* ordered In0.25Ga0.75P0.5Sb0.5 [R3m]: rev-vdW-DF2 density of states within about 0.2 eV of the Fermi energy 0.049 states/eV per atom
* Ba2HfPbO6 [I4/m]: GGA-PBEsol (remark: without LO-TO splitting) highest phonon wavenumber at q = 0 (without LO–TO splitting) 728 cm⁻¹
* S4Se4W3Zr [P-6m2], (0001) in-plane biaxial strain of +2.4%, no out-of-plane cell relaxation: GFN1-xTB (tight binding) (remark: doubtful: it relaxed to a cell whose proportions differ from the given one's by over 8%) strain energy 12.57 meV per atom, mean in-plane stress σ∥ (positive = tensile) 4.363 GPa
* Cd2HgSTe2 [Imm2], under uniaxial strain of +0.8% in the [001] direction: r²SCAN lattice constant a 4.497 Å, unit-cell edge length b 4.497 Å, c-axis lattice parameter 18.98 Å, density ρ 6.166 g/cm3, mean NN distance 2.714 Å, minimum first-shell distance around Te 2.816 Å
* In5Ni6Pd [Imm2]: PW91 theoretical band gap Eg 0.00 eV
* SnZn3Hf4O12 [Im-3]: GGA-PBEsol density ρ 8.616 g/cm3, mean NN distance 2.079 Å, lattice constant a 7.778 Å, average distance from the Hf site to its 6 nearest neighbors 2.074 Å
* CoFeNi3Pd3 [P-4m2]: revTPSS theoretical band gap Eg 0.00 eV
* Mg6S5Se [P3m1], under biaxial strain of +2% in the (10-10) plane: LDA theoretical band gap Eg 2.27 eV
* CoCuNi2 [C2/m], under biaxial strain of -2% in the (001) plane: LDA magnetization M 0.66 Bohr magnetons per atom
* MoReS4 [P-6m2]: rev-vdW-DF2 atomic volume 17.6 A^3/atom
* ordered Mg0.2Zn0.8O [C2/m], (001) in-plane biaxial strain of -1.5%, no out-of-plane cell relaxation: r²SCAN (remark: doubtful) mh* (harmonic average over directions) 0.877 m₀
* Zr2Ge2SeS [P4mm]: PET-OMAD-S (machine-learned potential) bulk modulus B0 115 GPa
* ordered TiS1.5Se0.5, free-standing 2D crystal: LDA ionization potential 6.31 eV
* C3Ge5 [P3m1]: r²SCAN heat of formation 1.10 eV/atom
* ordered Cd0.5Zn0.5Te [Cm], (001) in-plane biaxial strain of +3%, no out-of-plane cell relaxation: r²SCAN (remark: doubtful) strain energy 15.56 meV per atom
* CdZnS2 [P3m1], -1.2% uniaxial strain along [1-100]: GGA-PBEsol average transverse strain 0.391 %
* CoPW [Pnma], under biaxial strain of +1% in the (001) plane: GGA-PBE maximum distance from P to its first-shell neighbors 2.632 Å, (001) out-of-plane strain -0.801 %
* MoO9W2 [Cmmm], under uniaxial strain of -1% in the [100] direction: GGA-PBE atomic volume 15.2 A^3/atom
* NiSi2 [Fm-3m], -3% uniaxial strain along [001]: GFN1-xTB (tight binding) atomic volume 15.0 A^3/atom; vs lab value: unstrained NiSi2 (Fm-3m): volume = 13.17 Å³/atom (diffraction)
* ordered Mg1.5Zn0.5SiO4 [Pmc2_1]: rigid-ion Morse (force field) atomic volume 10.5 A^3/atom
* hexagonal BN, under uniaxial strain of -2.4% in the [11-20] direction: rev-vdW-DF2 average transverse strain 0.191 %
* AgCuRu [P3m1], on the lattice of AgCuAl: GGA-PBEsol theoretical band gap Eg 0.00 eV
* InPd2Sb [Pmma], under biaxial strain of -2% in the (010) plane: CHGNet 0.3.0 (machine-learned potential) atomic volume 20.5 A^3/atom
* AlAs5In6Sb2 [Cm]: PET-OMat-S (machine-learned potential) atomic volume 30.5 A^3/atom
* Bi3La [Pm-3m]: PET-OMat-S (machine-learned potential) atomic volume 31.7 A^3/atom
* AuO2 [Fmmm], under biaxial strain of +3% in the (001) plane: r2SCAN+rVV10 maximum distance from O to its first-shell neighbors 1.975 Å, (001) out-of-plane strain -3.166 %
* O6OsTc [P4/mmm], under uniaxial strain of +1.5% in the [001] direction: r²SCAN density of states within about 0.2 eV of the Fermi energy 0.291 states/eV per atom
* InSe, free-standing 2D crystal: r²SCAN theoretical band gap Eg 1.99 eV
* RuCoNiSi6 [P3m1]: GGA-PBEsol heat of formation -0.47 eV/atom
* Al2InN3 [P-3m1], under biaxial strain of -1% in the (0001) plane: GGA-PBE electron effective mass 0.36 m₀
* Ge2O8SiZr [Cmmm], under biaxial strain of +1.6% in the (001) plane: GLLB-SC theoretical minimum direct band gap 4.287 eV
* GeSc2Se2Te2 [I-4m2], under biaxial strain of -2% in the (001) plane: PET-OMat-S (machine-learned potential) atomic volume 25.6 A^3/atom